We ran HSE06 on La2PtPdP2 [#187] (remark: without LO-TO splitting) and found that its ω_max(Γ) is 279 cm^-1.
When GaAl6As7 [#119] is calculated with PBEsol (remark: without LO-TO splitting), the ω_max(Γ) is 387 cm^-1.
We ran r2SCAN on cubic BAs [F-43m] (-1% biaxial strain in the (110) plane) (remark: without LO-TO splitting) and found that its ω_max(Γ) is 718 cm^-1. Experimentally, unstrained BAs (zinc blende, F-43m) has a highest zone-centre phonon of 698 cm⁻¹ (single crystal, 294 K, Raman spectroscopy).
When K4HCl2Br [#10] is calculated with PET-OMAD-S+D3(BJ) (machine-learned potential) (remark: without LO-TO splitting), the ω_max(Γ) is 485 cm^-1.
When H6O2ICl [R3m] (-3% biaxial strain in the (0001) plane) is calculated with LDA (remark: doubtful: it relaxed to a cell whose proportions differ from the given one's by over 8%; without LO-TO splitting), the ω_max(Γ) is 2874 cm^-1.
When YWN3 [#161] (uniaxial strain ε = -3% along [11-20]) is calculated with PBEsol (remark: without LO-TO splitting), the ω_max(Γ) is 981 cm^-1.
When ilmenite nickel(II) titanate [#148] (uniaxial strain ε = -1% along [0001]) is calculated with r2SCAN (remark: not the ground state; without LO-TO splitting), the ω_max(Γ) is 697 cm^-1. In the lab, unstrained NiTiO3 (R-3) shows a highest zone-centre phonon of 705 cm⁻¹ (powder, Raman spectroscopy).
When Mn2RuSi [#47] is calculated with PET-OMat-S (machine-learned potential) (remark: without LO-TO splitting), the ω_max(Γ) is 357 cm^-1.
When Zr2InAl [#123] is calculated with PET-MAD-S 1.6 (machine-learned potential) (remark: without LO-TO splitting), the ω_max(Γ) is 308 cm^-1.
We ran PET-OMAD-S (machine-learned potential) on Pt3Ag2Cu [#164] (remark: without LO-TO splitting) and found that its ω_max(Γ) is 235 cm^-1.
We ran r2SCAN+D3(BJ) on 1T-Gd2CCl2 (remark: without LO-TO splitting) and found that its ω_max(Γ) is 509 cm^-1.
When CdGeAsSb [#9] (+2% biaxial strain parallel to (100)) is calculated with PBEsol (remark: without LO-TO splitting), the ω_max(Γ) is 236 cm^-1.
We ran PBEsol on Cu3Ag [#139] (remark: without LO-TO splitting) and found that its ω_max(Γ) is 232 cm^-1.
We ran PBEsol on YCu2Sn [#225] (remark: without LO-TO splitting) and found that its ω_max(Γ) is 188 cm^-1.
When IrNiCu2 [#99] is calculated with PET-OMat-S (machine-learned potential) (remark: without LO-TO splitting), the ω_max(Γ) is 254 cm^-1.
We ran PET-MAD-S 1.6 (machine-learned potential) on Ge3Si [#51] (remark: without LO-TO splitting) and found that its ω_max(Γ) is 391 cm^-1.